Formula & Symmetry & Case & Theory & Remark & Computed VBM–CBM gap [eV] & measured \\
\hline
defect chalcopyrite Ga2HgS4 & - & - & HSE06 & - & 2.7 & band gap = 2.84 eV (defect chalcopyrite, 298 K) \\
TlIn5S7 & P21/m & - & HSE06 & - & 1.3 & - \\
GeNa3Se3 & P21/c, #14 & - & HSE06 & - & 2.9 & - \\
O32TcZr15 & P1, #1 & - & HSE06 & - & 3.7 & - \\
Li2N5Ta3 & C2/m, #12 & - & PBEsol & - & 0.0 & - \\
CuNaS2 & Pnnm, #58 & - & DD-r²SCANH with spin-orbit coupling & - & 1.5 & - \\
Cu5GeSc6 & Immm, #71 & - & r2SCAN & - & 0.0 & - \\
BaO6Ru2 & P-31m, #162 & - & HSE06 & - & 2.2 & - \\
B2NbO6Tl & Pna21, #33 & - & DD-r²SCANH with spin-orbit coupling & - & 5.8 & - \\
AgGaHg2S4 & I-42m, #121 & - & an optimally tuned hybrid with spin-orbit coupling & - & 1.3 & - \\
La2NiO6Zn & R-3, #148 & - & HSE06 & - & 2.3 & - \\
LaO4Pd3 & Pm-3n, #223 & - & HSE06 & - & 0.0 & - \\
Ba3ZnO4 & I4/mcm & - & r²SCAN+rVV10 & - & 1.2 & - \\
O13Rb2Ti6 & C2/m, #12 & - & HSE06 & - & 4.4 & - \\
CaO6V2 & C2/m, #12 & - & an optimally tuned hybrid & - & 5.2 & - \\
rock-salt FRb & - & - & r2SCAN & - & 6.4 & band gap = 10.3 eV (rock salt, mostly low-temperature values) \\
Mo11NiSi24 & P1, #1 & - & HSE06 & - & 0.3 & - \\
Be2GeP4Si & I-4, #82 & start: r²SCAN & GW (G0W0 from r²SCAN) & - & 1.8 & - \\
In2SbAs & I-42d & - & HSE06+D3 & - & 0.5 & InAs0.50Sb0.50 (alloy, zinc blende, F-43m): band gap = 0.11 eV (film, 5 K, magneto-infrared transmission) \\
PrB2O4Cl & P-1 & - & an optimally tuned hybrid & 4f levels left out & 8.4 & - \\
CuIn3P2S2 & P-4m2, #115 & - & r2SCAN & - & 0.3 & - \\
CaIn2P2 & P63/mmc, #194 & - & DD-RSH-CAM with spin-orbit coupling & - & 1.2 & - \\
AgLu2Ni & Fm-3m, #225 & - & r2SCAN & - & 0.0 & - \\
BaO6Ta2 & P-31m, #162 & - & HSEsol & - & 6.0 & BaO6Ta2 (orthorhombic): band gap = 4.1 eV \\
BiO40Sc15Sr16 & Cm, #8 & - & HSE06 & - & 4.2 & - \\
Y3O4Br & Cmcm & - & HSE06 & - & 5.8 & - \\
Sr2SiS4 & P21/m & - & r2SCAN & - & 3.4 & optical gap = 4.35 eV (roughly, the onset of absorption, at an unstated temperature, by diffuse reflectance, on a powder) \\
HoNiSi2 & Cmcm, #63 & - & r2SCAN & 4f levels left out & 0.0 & - \\
O24Pb8SnZr7 & Pm-3m, #221 & - & r²SCANh & - & 3.5 & - \\
Ag2HgSeSiTe3 & Cm, #8 & - & G0W0 with spin-orbit coupling & - & 0.9 & - \\
HfSnTe4 & Cmc21, #36 & - & r²SCAN+rVV10 & - & 0.3 & - \\
Ce2Ni2Rh4B & I4/mmm & - & r2SCAN & - & 0.0 & - \\